First-principles data

Crystal & Space group & Case & experimental value & Theory & Result \\
\hline
Ge₃Te₂Se & P3m1 & - & - & DFT-r2SCAN & hole mass in the heaviest direction 0.93 mₑ; density-of-states mass of the holes 1.36 mₑ; holes' distance to the next band at their edge 0.55 eV; holes' least distance to the next band, among the states near their edge 0.41 eV; complexity factor of the electrons 8.7 \\
BaSrYH₇ & Cm & - & - & r²SCAN+rVV10, averaged at 300 K & mean hole mass 0.34 mₑ \\
SrCaPb₂S₄ & P2₁/m & - & - & DFT-r2SCAN & formation energy -1.55 eV per atom \\
K5Na5Ga2O8 & P21 & - & - & DFT-r2SCAN & density 3.00 g/cm³; energy above competing phases 17 meV/atom; cohesive energy 3.57 eV/atom \\
Li₂C₆I & R3m & - & - & r²SCAN+rVV10 & density 3.10 g/cm³; energy above competing phases 10 meV/atom; cohesive energy 5.98 eV/atom; states at Fermi level 0.19 per eV per atom \\
Ba2MgCdTe4 & Pmc21 & temperature: 300, bands: hse06, carriers: electrons, doping: 19 & - & derived from HSE06 and from r²SCAN's bands fitted to HSE06's (with spin-orbit coupling) & computed band gap with spin-orbit coupling 1.84 eV \\
Na₂ZnNi₃O₈ & C2/m & temperature: 300 & - & r²SCAN+U & lattice thermal conductivity in its best direction at 300 K by the Boltzmann equation in r2SCAN+U 8.01 W/(m K); mean lattice thermal conductivity with one isotope of each element at 300 K by the Boltzmann equation in r2SCAN+U 6.05 W/(m K); share of the heat-carrying phonons' scattering that is by four-phonon collisions at 300 K by the Boltzmann equation in r2SCAN+U 18 %; free path beyond which half of the heat is carried at 300 K by the Boltzmann equation in r2SCAN+U 15.0 nm \\
VO₂(ClO₂) & Cmc2₁ & - & - & r²SCAN+rVV10 & lowest optical vibration -59 cm⁻¹; highest vibration at Γ, with the longitudinal shift 1071 cm⁻¹ \\
chalcopyrite AgGaS₂ & I4̄2d & temperature: 300 & thermal conductivity = 1.4 W/(m K) (chalcopyrite) & Boltzmann equation in PET-OMAD, on a structure that the potential relaxed and DFT didn't & mean lattice thermal conductivity at 300 K by the Boltzmann equation in a learned potential 1.50 W/(m K); lattice thermal conductivity in its best direction at 300 K by the Boltzmann equation in a learned potential 1.56 W/(m K); lattice thermal conductivity in its worst direction at 300 K by the Boltzmann equation in a learned potential 1.47 W/(m K); ratio of the best direction's lattice thermal conductivity to the worst's at 300 K by the Boltzmann equation in a learned potential 1.06; mean lattice thermal conductivity with one isotope of each element at 300 K by the Boltzmann equation in a learned potential 1.51 W/(m K); mean width of the phonons, as a share of their frequency, at 300 K by the Boltzmann equation in a learned potential 2.8 % \\
Pb₂Th₅O₁₂ & I4/mmm & - & - & DFT-HSE06 & computed least direct gap 3.86 eV \\
SrAu2Al2 & P4/nmm & - & - & r²SCAN+rVV10 & computed band gap 0.00 eV \\
SrAu & Pm3̄m & pH: 7 & - & a Pourbaix diagram (r²SCAN, with tabulated energies of ions and oxides) & driving force to decompose in water at pH 7 and 1.23 V 3.15 eV per atom; share of its atoms other than O and H that dissolve or leave as gas at pH 7 and 1.23 V 50 %; volume of the solids with oxygen that it turns into at pH 7 and 1.23 V, over its own 0.0 \\
Rb2KTbF6 & R3 & - & - & DFT-PBEsol & volume 20.1 Å³ per atom \\
CsAgO2 & Cmcm & - & - & DFT-r2SCAN & density-of-states mass of the electrons 7.81 mₑ; electron mass in the lightest direction 0.85 mₑ; electrons' distance to the next band at their edge 0.04 eV; density-of-states mass of the holes 7.17 mₑ; hole mass in the lightest direction 1.30 mₑ; hole mass in the heaviest direction 8.82 mₑ \\
InSiP₂N₅ & P2₁2₁2₁ & - & - & an independent-particle absorption spectrum (r²SCAN, shifted to HSE06's gap) & birefringence at 589 nm 0.099; refractive index at 589 nm 2.41; computed height of the onset of absorption above the band gap 0.26 eV \\
ilmenite CdSnO₃ & R3̄ & - & - & DFT-r2SCAN & mean electron effective mass 0.21 electron masses \\
YGaGe & I4₁md & - & - & DFT-r2SCAN & volume 20.6 Å³ per atom \\
Sn3SeS2 & P21 & - & - & DFT-HSE06 & computed band gap 1.52 eV \\
AlB₂P₃O₁₂ & C2 & - & - & DFT-r2SCAN & static dielectric constant 5.3 \\
Ba2AgF7 & P-1 & - & - & the Bethe-Salpeter equation (on r²SCAN's bands) & binding energy of the lowest singlet exciton by the Bethe-Salpeter equation 2.070 eV; height of the first bright exciton above the lowest singlet 1000 meV; separation of the lowest singlet from the first that isn't dark 1000 meV; total oscillator strength of the first bright exciton 0.22 per nm³; best-polarised oscillator strength of the first bright exciton 0.7 per nm³; height of the lowest singlet exciton above the lowest triplet 432.2 meV \\
Sr₂GaSiC₆ & P6̄m2 & - & - & DFT-r2SCAN & share of sunlight that a flat surface absorbs 50 %; plasmonic quality −ε1/ε2 at 800 nm 0.76; reflectance at 800 nm 56 %; transmittance of daylight through a film 10 nm thick 54 %; contrast of the reflectance between polarisations at 800 nm 37 points \\
CaLuO(BO₃) & P2₁/m & - & - & DFT-r2SCAN & computed least direct gap 4.84 eV \\
BaNbO₂N & P3₁ & - & - & DFT-r2SCAN & net magnetic moment 0.00 μB per atom \\
LiNi₂Sn & Fm3̄m & - & - & phonons alone in r²SCAN, at 300 K & mean free path of electrons at 300 K in r2SCAN 10.4 nm \\